Simulation summary

monoclinic S3Sc (P21/m) by rev-vdW-DF2 → volume 17.4 Å³/atom
tetragonal manganese aluminum germanide (MnAlGe) (I4mm) by SevenNet-0 (machine-learned potential) → volume 13.4 Å³/atom; vs experimental value: MnAlGe (P4/nmm): volume 15.15 Å³/atom (diffraction)
Sc2CS (R-3m) by PBEsol → volume 14.8 Å³/atom
rhombohedral HgO2Sr (R-3m) by MACE-MPA-0+D3(BJ) (machine-learned potential) → volume 20.6 Å³/atom; vs experimental value: HgO2Sr (P3221): volume 20.14 Å³/atom (diffraction)
monoclinic CGe2Si5Sn2 (Cm) by GFN1-xTB (tight binding) → volume 21.2 Å³/atom
tetragonal AgAlCd2S4 (I-42m) by PBEsol → volume 22.7 Å³/atom
hexagonal MoZn3 (P63/mmc) by MACE-MPA-0 (machine-learned potential) → volume 14.4 Å³/atom
monoclinic Al2CoPt2Ti (Pm) by MACE-MPA-0 (machine-learned potential) → volume 14.3 Å³/atom
monoclinic Ca2CuGe3Pd2 (Pm) by PBEsol → volume 18.8 Å³/atom
monoclinic AsGa6P5 (C2) by GFN1-xTB (tight binding) → volume 22.7 Å³/atom
SrSiV2O8 (P-3) by PBEsol → volume 13.3 Å³/atom
trigonal Br3CsK2 (P-3m1) by LDA → volume 35.1 Å³/atom
Cr2Co3Ni3 (Fmmm) by MEAM (force field) → volume 11.1 Å³/atom
monoclinic GePb3Si3Sn (Cm) by PET-OMAD-S (machine-learned potential) → volume 29.2 Å³/atom
NaInP (P-1) by PBEsol → volume 24.8 Å³/atom
monoclinic CoMoNi2Si4W (Cm) by vdW-DF2 → volume 15.2 Å³/atom
orthorhombic ordered Sc2Te0.75Se0.25 (Amm2) by r2SCAN → volume 21.9 Å³/atom
trigonal GeInTe3 (P-31m) by rVV10 → volume 33.0 Å³/atom
RbSb2 (C2/m) by MACE-MPA-0 (machine-learned potential) → volume 42.0 Å³/atom
monoclinic Bi2NbO8Ta (P2) by WC → volume 13.2 Å³/atom
monoclinic AgFe2Pd8 (C2/m) by EAM (force field) → volume 14.4 Å³/atom
monoclinic thallium antimony telluride (TlSbTe2) (C2/m) by SOGGA → volume 31.7 Å³/atom; vs experimental value: TlSbTe2 (R-3m): volume 32.93 Å³/atom (diffraction)
IrCo (R-3m) by PBEsol → volume 12.5 Å³/atom
monoclinic Ir2Y5 (C2/c) by r2SCAN → volume 26.4 Å³/atom
Ca2Pt2In (C2/c) by PBEsol → volume 22.1 Å³/atom
monoclinic Au3Cu7 (C2/m) by EAM (force field) → volume 13.2 Å³/atom
triclinic CaNbO4 (P-1) by PBEsol → volume 14.0 Å³/atom
orthorhombic Co2MgSc (Cmcm) by PBEsol → volume 13.8 Å³/atom
tetragonal Ag5Hf (P4/mmm) by mBEEF → volume 17.9 Å³/atom
tetragonal Ta7W (P-4m2) by PET-OMAD-S (machine-learned potential) → volume 17.7 Å³/atom
rhombohedral AgIrO6Pt2 (R3) by HSE06 → volume 11.5 Å³/atom
cubic CO3Ti4 (Pm-3m) by PBEsol → volume 9.6 Å³/atom